CdSnN2 (space group P-4m2), on the lattice of ZnSnN2 | DFT (PBE) (remark: doubtful) | G_VRH: 30.80 GPa | E_Hill: 88.27 GPa | C11: 295.9 GPa | C12: 165.7 GPa | C13: 210.2 GPa | C33: 223.1 GPa
TiSiO4 (space group F-43m) | MACE-MPA-0 (machine-learned potential) | G_VRH: 26.74 GPa | E_Hill: 73.94 GPa | C11: 127.2 GPa | C12: 94.16 GPa | C44: 36.92 GPa | VRH Poisson's ratio: 0.383
GeSc2Se2Te2 (space group P1) | PET-OMAD-S (machine-learned potential) | G_VRH: 28.53 GPa | E_Hill: 71.47 GPa | highest zone-center phonon frequency of the computed cell: 262.0 1/cm | energy relative to the ordered Imm2 structure: 23.79 meV/atom
TaNb3As2Bi2 (space group Pmm2) | SevenNet-l3i5 (machine-learned potential) (remark: doubtful: it relaxed to a cell whose proportions differ from the given one's by over 8%) | G_VRH: 30.98 GPa | E_Hill: 86.81 GPa | VRH Poisson's ratio: 0.401 | longitudinal wave velocity of the polycrystalline aggregate: 4.255 km/s | polycrystalline transverse sound velocity: 1.730 km/s | Debye temperature ΘD from the average sound velocity: 212.7 K
zinc-blende Si0.5Ge0.5 (space group F-43m) | r2SCAN meta-GGA | G_VRH: 63.33 GPa | E_Hill: 152.5 GPa | C11: 149.5 GPa | C12: 54.04 GPa | C44: 76.53 GPa
Co5Ag6Cu (space group P3m1) | EAM (force field) | G_VRH: 45.46 GPa | E_Hill: 122.9 GPa | C11: 205.8 GPa | C12: 118.6 GPa | C13: 93.61 GPa | C33: 220.9 GPa
ZnGa6SiN8 (space group Pm) | GFN1-xTB (tight binding) | G_VRH: 50.13 GPa | E_Hill: 127.9 GPa | VRH Poisson's ratio: 0.275 | longitudinal wave velocity of the polycrystalline aggregate: 5.640 km/s | polycrystalline transverse sound velocity: 3.140 km/s | Debye temperature ΘD from the average sound velocity: 445.8 K
Au2HgSiTe4 (space group I-42m) | DFT (PBEsol) | G_VRH: 15.74 GPa | E_Hill: 43.11 GPa | C11: 69.25 GPa | C12: 47.56 GPa | C13: 49.82 GPa | C33: 62.53 GPa
CdHgSSe (space group P3m1) | Stillinger-Weber (force field) | G_VRH: 27.85 GPa | E_Hill: 72.25 GPa | C11: 99.76 GPa | C12: 42.67 GPa | C13: 36.98 GPa | C33: 101.1 GPa
CsSrBrCl2 (space group P4/mmm) | PET-MAD-S 1.6 (machine-learned potential) | G_VRH: 10.60 GPa | E_Hill: 27.15 GPa | C11: 50.35 GPa | C12: 9.33 GPa | C13: 5.07 GPa | C33: 46.88 GPa
ordered InSe0.75S0.25 (space group P3m1) | MACE-MPA-0+D3(BJ) (machine-learned potential) | G_VRH: 16.10 GPa | E_Hill: 40.76 GPa | C11: 70.05 GPa | C12: 26.56 GPa | C13: 10.31 GPa | C33: 41.27 GPa
ZrGeSi2O8 (space group C2) | MACE-MPA-0 (machine-learned potential) | G_VRH: 16.79 GPa | E_Hill: 36.85 GPa | VRH Poisson's ratio: 0.097 | longitudinal wave velocity of the polycrystalline aggregate: 3.666 km/s | polycrystalline transverse sound velocity: 2.449 km/s | Debye temperature ΘD from the average sound velocity: 308.7 K
CuAu-ordered CuInSe2, pressurized to 2 GPa | PET-MAD-S 1.6 (machine-learned potential) | G_VRH: 20.34 GPa | E_Hill: 55.50 GPa | C11: 105.5 GPa | C12: 40.72 GPa | C13: 60.22 GPa | C33: 81.92 GPa [lab value: CuInSe2 (I-42d) at ambient pressure: shear modulus 21.81 GPa (polycrystal, 295 K, from pulse-echo speeds of sound); CuInSe2 (chalcopyrite, I-42d) at ambient pressure: Young's modulus 68.8 GPa (ultrasound)]
ordered GaP0.75As0.25 (space group Cm) | GFN1-xTB (tight binding) | G_VRH: 35.75 GPa | E_Hill: 90.91 GPa
MgIn2GeO6 (space group P-6m2) | MACE-MPA-0 (machine-learned potential) | G_VRH: 47.79 GPa | E_Hill: 128.6 GPa | C11: 211.2 GPa | C12: 145.5 GPa | C13: 100.4 GPa | C33: 164.9 GPa
ordered Si0.5Sn0.5 (space group P6_3/mmc) | GFN1-xTB (tight binding) | G_VRH: 20.81 GPa | E_Hill: 56.77 GPa | C11: 94.07 GPa | C12: 62.17 GPa | C13: 48.49 GPa | C33: 122.6 GPa
CuGaW2O8 (space group P2) | DFT (PBEsol) | G_VRH: 65.29 GPa | E_Hill: 174.1 GPa
B1 AlN | CHGNet 0.3.0 (machine-learned potential) | G_VRH: 135.7 GPa | E_Hill: 336.6 GPa | C11: 309.5 GPa | C12: 168.8 GPa | C44: 210.3 GPa | VRH Poisson's ratio: 0.240 [lab value: AlN (P63mc): shear modulus 137 GPa (ceramic, 298 K, hot-pressed); AlN (phase not stated): Young's modulus 320 GPa (298 K, sintered engineering ceramic, bending); AlN (wurtzite, P63mc): Poisson's ratio 0.23 (ceramic)]
Mn2ZrTiO6 (space group R3) | rigid-ion Morse (force field) (remark: not the ground state) | G_VRH: 66.47 GPa | E_Hill: 172.0 GPa | C11: 280.0 GPa | C12: 116.3 GPa | C13: 75.80 GPa | C33: 192.1 GPa
L12 Pt3Fe | PET-OMat-S (machine-learned potential) (remark: not the ground state) | G_VRH: 80.54 GPa | E_Hill: 213.6 GPa | C11: 275.8 GPa | C12: 169.1 GPa | C44: 106.1 GPa
IrNi2GeSi2 (space group Pm) | PET-OMat-S (machine-learned potential) | G_VRH: 69.53 GPa | E_Hill: 183.9 GPa | VRH Poisson's ratio: 0.323 | longitudinal wave velocity of the polycrystalline aggregate: 5.343 km/s | polycrystalline transverse sound velocity: 2.734 km/s | Debye temperature ΘD from the average sound velocity: 387.4 K
Li2IrCd intermetallic (space group F-43m) | PET-OMAD-S (machine-learned potential) | G_VRH: 15.81 GPa | E_Hill: 44.70 GPa | C11: 88.62 GPa | C12: 85.70 GPa | C44: 45.91 GPa | VRH Poisson's ratio: 0.414
Sb2S3 (space group R-3m) | DFT-LDA | G_VRH: 32.12 GPa | E_Hill: 79.05 GPa | C11: 114.8 GPa | C12: 32.99 GPa | C13: 29.05 GPa | C33: 55.93 GPa
HfGeO4 (space group Cmmm) | MACE-MPA-0 (machine-learned potential) | G_VRH: 104.3 GPa | E_Hill: 265.4 GPa | VRH Poisson's ratio: 0.273 | longitudinal wave velocity of the polycrystalline aggregate: 6.545 km/s | polycrystalline transverse sound velocity: 3.659 km/s | Debye temperature ΘD from the average sound velocity: 542.0 K